Computed values

Calculations on Au4TiCu (#38) (1/1 superlattice) with PBEsol yield an average volume per atom of 16 A^3/atom.
Calculations on Hf2Zr3Rh (#166) with PBEsol yield an average volume per atom of 21 A^3/atom.
Calculations on CuAgC4N6 (#38) (2/2 superlattice) with SevenNet-0+D3(BJ) (machine-learned potential) (remark: doubtful: it relaxed to a cell whose proportions differ from the given one's by over 8%) yield an average volume per atom of 14 A^3/atom.
With r2SCAN+rVV10, we obtain for NaLiTi2S4 (P21/m) (2 + 2 superlattice) an average volume per atom of 17 A^3/atom.
With r2SCAN+D3(BJ), we obtain for chalcopyrite copper gallium diselenide an average volume per atom of 22 A^3/atom. In the lab, CuGaSe2 (I-42d) shows a volume of 21.76 Å³/atom (293 K, diffraction).
Calculations on Cu2Ni2InSb (P-4m2) (2 + 2 superlattice) with vdW-DF-cx yield an average volume per atom of 15 A^3/atom.
Calculations on LaCl2I (P21/m) with MACE-MPA-0 (machine-learned potential) yield an average volume per atom of 31 A^3/atom.
With r2SCAN, we obtain for Y5C (R-3m) an average volume per atom of 28 A^3/atom.
With LDA, we obtain for BaSrPb4 (P2/m) (1 + 1 superlattice) an average volume per atom of 34 A^3/atom.
Calculations on TiMnCoGa (#216) with PBEsol yield an average volume per atom of 12 A^3/atom.
Calculations on TiNbMoRu4Ag (#123) (1/1 superlattice) with PET-MAD-S 1.6 (machine-learned potential) yield an average volume per atom of 15 A^3/atom.
With mBEEF, we obtain for IrIn4 (Fmmm) an average volume per atom of 24 A^3/atom.
Calculations on ordered Na0.5Li0.5ScS2 (#156) (1/1 superlattice) with PBEsol yield an average volume per atom of 19 A^3/atom.
With PBEsol, we obtain for ordered Ba0.5Ca0.5Mg0.75Cd0.25 (#69) (1/1 superlattice) an average volume per atom of 34 A^3/atom.
Calculations on Cu3In (#221) with MACE-MPA-0 (machine-learned potential) yield an average volume per atom of 14 A^3/atom.
With PET-OMat-S (machine-learned potential), we obtain for Nb4Ru2Co3Pt3 (#166) (2/2 superlattice) an average volume per atom of 15 A^3/atom.